{"formula": "CdHgZn2Se4", "sg": "Cm", "case": "-2% uniaxial strain along [100]", "xc": "Stillinger-Weber (force field)", "lowest optical phonon at the zone centre (negative if imaginary) [cm⁻¹]": 60.13}
{"formula": "ordered Hg0.5Cd0.5Se", "sg": "No. 26", "xc": "B3PW91", "theoretical smallest direct gap [eV]": 0.953}
{"formula": "PtPdTe4", "sg": "P-3m1", "xc": "DFT (PBEsol)", "shear modulus (Hill average) [GPa]": 33.39, "Young's modulus (Hill average) [GPa]": 85.78, "elastic constant C11 [GPa]": 141.6, "elastic constant C12 [GPa]": 51.73, "elastic constant C13 [GPa]": 43.15, "elastic constant C33 [GPa]": 73.27}
{"formula": "Ir2NbO8V", "sg": "No. 71", "xc": "TM", "net moment [μB/atom]": 0.1}
{"formula": "C2GeN4", "sg": "No. 224", "case": "in the SiC2N4 lattice", "xc": "HSE06 hybrid DFT", "theoretical band gap [eV]": 5.6}
{"formula": "CrNi2Pt2", "sg": "No. 12", "xc": "DFT (PBEsol)", "remark": "not the ground state", "energy of formation [eV/atom]": -0.1}
{"formula": "ordered GeS0.75Se0.25", "sg": "No. 123", "xc": "r2SCAN meta-GGA", "density [g/cm³]": 4.774, "mean distance to the nearest neighbour [Å]": 2.689, "lattice constant a [Å]": 3.857, "lattice constant c [Å]": 10.88, "mean distance from the Ge site to its 6 nearest neighbours [Å]": 2.726}
{"formula": "O3ScV", "sg": "No. 161", "xc": "r2SCAN+D3(BJ)-ATM", "energy of formation [eV/atom]": -3.2}
{"formula": "V5Ni", "sg": "P2/m", "xc": "BEEF-vdW", "volume [Å³/atom]": 13}
{"formula": "Ca2N2Sr", "sg": "No. 164", "xc": "DFT (PBEsol)", "elastic constant C13 [GPa]": 52.67, "elastic constant C33 [GPa]": 74.31, "elastic constant C44 [GPa]": 49.41, "Poisson's ratio (Hill average)": 0.308, "longitudinal speed of sound in a polycrystal [km/s]": 5.520, "transverse speed of sound in a polycrystal [km/s]": 2.906}
{"formula": "N2TiW", "sg": "No. 141", "xc": "HSEsol", "theoretical band gap [eV]": 0.0}
{"formula": "Cd2Cs4S3Se", "sg": "No. 8", "xc": "r2SCAN meta-GGA", "remark": "doubtful", "hole mass (harmonic mean over directions) [m_e]": 1.910}
{"formula": "Rh3Al5", "sg": "P-6m2", "xc": "DFT (PBEsol)", "lowest optical phonon at the zone centre (negative if imaginary) [cm⁻¹]": 55.10, "resistivity from phonons at 300 K (in the basal plane) [μΩ cm]": 14.79, "resistivity from phonons at 300 K (along c) [μΩ cm]": 8.991, "electron-phonon coupling constant λ": 0.332, "electrons' mean free path at 300 K [nm]": 10.43}
{"formula": "B2BaRh3", "sg": "No. 191", "case": "+2% equibiaxial strain in (0001)", "xc": "SevenNet-0 (machine-learned potential)", "volume [Å³/atom]": 15}
{"formula": "Co2FeNi3Pt6", "sg": "No. 12", "xc": "EAM (force field)", "shear modulus (Hill average) [GPa]": 58.81, "Young's modulus (Hill average) [GPa]": 162.0, "highest zone-centre vibration of the computed cell [cm⁻¹]": 244.1, "energy of mixing from FePt2Ni and CoPt2Ni in the P4/mmm structure [meV/atom]": -2.593, "Poisson's ratio (Hill average)": 0.377, "longitudinal speed of sound in a polycrystal [km/s]": 4.249}
{"formula": "Ca2IN", "sg": "No. 194", "case": "+3% equibiaxial strain in (10-10)", "xc": "DFT-LDA", "energy relative to the unstrained cell [meV/atom]": 14.14, "mean in-plane stress, positive in tension [GPa]": 3.331}
{"formula": "Ag8Al", "sg": "I4/mmm", "xc": "r2SCAN-L", "density of states within about 0.2 eV of the Fermi level [states/eV per atom]": 0.277}
{"formula": "Ir2VZn", "sg": "No. 123", "case": "+2% (001) biaxial strain, out-of-plane dimension fixed", "xc": "PET-OMat-S (machine-learned potential)", "energy relative to the unstrained cell [meV/atom]": 16.69, "mean in-plane stress, positive in tension [GPa]": 8.964}
{"formula": "GeHf2", "sg": "No. 140", "case": "sheared by +1.5% between the [001] and [110] axes", "measured": "unstrained GeHf2 (I4/mcm): band gap 0 eV (metallic, no gap)", "xc": "r2SCAN+rVV10", "theoretical band gap [eV]": 0.0}
{"formula": "CaPdRuSi2", "sg": "No. 119", "xc": "HISS", "remark": "without LO-TO splitting", "top optical phonon [cm-1]": 420}
{"formula": "AuCuGe2La2Zn4", "sg": "No. 38", "xc": "PET-MAD-S 1.6 (machine-learned potential)", "volume [Å³/atom]": 19}
{"formula": "MgCd2Zn2S5", "sg": "Imm2", "case": "+1% biaxial strain in the (001) plane, other dimensions held", "xc": "HSE06 hybrid DFT", "remark": "without LO-TO splitting", "top optical phonon [cm-1]": 377}
{"formula": "zinc-blende MgSe", "sg": "F-43m", "case": "+3% biaxial strain in the (001) plane", "xc": "r2SCAN+D3(BJ)", "static permittivity": 7}
{"formula": "HNaRb2Te", "sg": "No. 123", "xc": "DFT-LDA", "theoretical band gap [eV]": 0.9}